compound	symmetry	system	method	remark	result	experimental value
InAl2P2As	P3m1	-	r²SCAN+D3(BJ)-ATM	-	minimum optical phonon frequency ω<sub>min</sub> at the Γ point (imaginary modes negative) 58.51 cm-1	-
VSe<sub>2</sub>	-	2D sheet	DFT (PBE)	-	electron work function 5.01 eV	-
GaAl<sub>2</sub>N<sub>3</sub>	P3m1	shear strain of +4.5% between the [11-20] and [1-100] directions	DFT (PBE)	-	hole conductivity effective mass (directional harmonic mean) 0.566 m_e; E<sub>strain</sub> 9.112 meV per atom; σ<sub>shear</sub> 5.763 GPa	-
LiCo<sub>6</sub>B<sub>4</sub>	P-6m2	-	DFT (PBE)	-	heat of formation -0.18 eV atom⁻¹	-
ReMo3S5Te3	P3m1	-	r2SCAN meta-GGA	-	calculated band gap 0.00 eV	-
ordered Sn<sub>0.25</sub>Ge<sub>0.25</sub>Si<sub>0.5</sub>O<sub>2</sub>	Imm2	under 5 GPa pressure	PBE+D3(BJ)	-	calculated band gap 2.70 eV	-
ordered Sc<sub>0.5</sub>Ga<sub>0.25</sub>Al<sub>0.25</sub>N	Pmm2	-	DFT (PBEsol)	-	hole conductivity effective mass (directional harmonic mean) 0.466 m_e	-
GePb<sub>2</sub>C<sub>2</sub>	R3m	-	optB88-vdW	-	density of electronic states g(E) within roughly 0.2 eV on either side of the Fermi level 0.416 states/eV per atom	-
SrCo<sub>2</sub>As<sub>2</sub>	I4/mmm	-	DFT (PBE)	-	average volume per atom 18.4 Å3/atom	-
CoPtGeSi	P2<sub>1</sub>	-	PET-OMat-S (machine-learned potential)	-	modulus of rigidity (Hill average) 48.97 GPa; modulus of elasticity (Hill average) 133.5 GPa; polycrystalline Poisson's ratio ν (Hill average) 0.363; longitudinal wave velocity of the polycrystalline aggregate 4.650 km/s; transverse elastic wave velocity in the polycrystal 2.158 km/s; Debye temperature from elastic constants 300.2 K	-
stannite-type Cu<sub>2</sub>CdSiTe<sub>4</sub>	-	under 8 GPa pressure	r2SCAN meta-GGA	-	minimum optical phonon frequency ω<sub>min</sub> at the Γ point (imaginary modes negative) 27.36 cm-1	-
Ni3Ge2	P-6m2	-	DFT (PBEsol)	-	heat of formation -0.33 eV atom⁻¹	-
MoS<sub>2</sub>	-	2D sheet, under an in-plane biaxial strain of +3%	REBO (force field)	without LO-TO splitting	maximum zone-center phonon frequency (no LO-TO splitting) 493 cm-1	-
NiCu<sub>2</sub>Al	R-3m	-	PET-OMat-S (machine-learned potential)	-	heat of formation -0.02 eV atom⁻¹	-
GeSi<sub>2</sub>	Cm	-	DFT-LDA	-	calculated band gap 0.29 eV	-
NaBr2F	P4/mmm	-	WC	-	heat of formation -1.37 eV atom⁻¹	-
Ba<sub>2</sub>GaTaO<sub>6</sub>	P4/mmm	-	WC	doubtful: it includes the strain energy of another functional's geometry	heat of formation -2.93 eV atom⁻¹	-
WSe<sub>2</sub>	P6<sub>3</sub>/mmc	using the WS<sub>2</sub> cell parameters	DFT-LDA	-	calculated smallest direct gap 1.398 eV	unstrained WSe2 (2H, P63/mmc): smallest direct gap 1.78 eV (single crystal, 117 K, A exciton series limit, n = 2 to 5, thickness above 200 nm, exciton absorption series)
Ir	-	-	DFT (PBEsol)	-	B<sub>0</sub> 388 GPa	bulk modulus 355 GPa (fcc)
Ti6Ni7Ga16	Fm-3m	at 4.5 GPa	DFT (PBEsol)	-	a-axis length 11.59 Å; crystal density 7.729 g/cm3; average nearest-neighbor distance ⟨d<sub>NN</sub>⟩ 2.445 Å; minimum first-shell distance around Ni 2.386 Å; longest Ni–X distance (X = first-shell neighbor) 2.528 Å; change in cell volume -2.976 %	-
ordered CaZr<sub>0.5</sub>Ti<sub>0.5</sub>O<sub>3</sub>	Fm-3m	-	HSE06 hybrid DFT	-	calculated smallest direct gap 4.061 eV	-
ZnTe	F-43m	-0.8% uniaxial strain along [001]	RPBE	-	calculated band gap 1.05 eV	unstrained ZnTe (F-43m): band gap 2.39 eV (2 K)
cubic spinel CuRh<sub>2</sub>O<sub>4</sub>	-	under 3 GPa pressure	PW91+U	-	total magnetic moment per atom 0.11 Bohr magnetons per atom	-
Na<sub>3</sub>Ag<sub>2</sub>F<sub>5</sub>	R-3m	-	SevenNet-l3i5 (machine-learned potential)	-	B<sub>0</sub> 49 GPa	-
In<sub>2</sub>AlAs<sub>3</sub>	P3m1	-	DFT-LDA	-	calculated band gap 0.22 eV	-
monoclinic Y<sub>2</sub>O<sub>3</sub>	-	-	MACE-MPA-0+D3(BJ) (machine-learned potential)	-	average volume per atom 13.9 Å3/atom	Y2O3 (Ia-3): volume 14.91 Å³/atom (diffraction)
In<sub>2</sub>GaP<sub>3</sub>	P3m1	(0001)-plane biaxial strain: +1%	MACE-MPA-0 (machine-learned potential)	-	average volume per atom 25.2 Å3/atom	-
hexagonal CdTe	-	-	TPSS	-	average volume per atom 36.1 Å3/atom	CdTe (F-43m): volume 34.01 Å³/atom (diffraction)
SnSe<sub>2</sub>	Ibam	+1% [100] uniaxial strain	PET-OMAD-S+D3(BJ) (machine-learned potential)	-	average volume per atom 28.4 Å3/atom	unstrained SnSe2 (P-3m1): volume 25.73 Å³/atom (diffraction)
NbTaAl4	Imma	-	MACE-MPA-0 (machine-learned potential)	-	average volume per atom 16.1 Å3/atom	-
ordered Ga<sub>0.25</sub>Sc<sub>0.75</sub>N	Cmmm	-	DFT (PBE)	-	Debye temperature from elastic constants 749.3 K	-
Pb<sub>3</sub>Mo<sub>2</sub>O<sub>7</sub>	I4/mmm	-	LAK	-	density of electronic states g(E) within roughly 0.4 eV on either side of the Fermi level 0.421 states/eV per atom	-